DFT results

- cubic AlLaO₃, +2% axial strain in the [001] direction: GW (G₀W₀@PBE) computed VBM–CBM gap 4.42 eV [observed: unstrained AlLaO3 (R-3c): band gap = 5.6 eV (single crystal, optical measurement)]
- tetragonal ordered Hf₀.₅Zr₀.₅Se₂ in P4̄m2, tetragonal: r²SCAN+D3(BJ)+SOC computed VBM–CBM gap 0.61 eV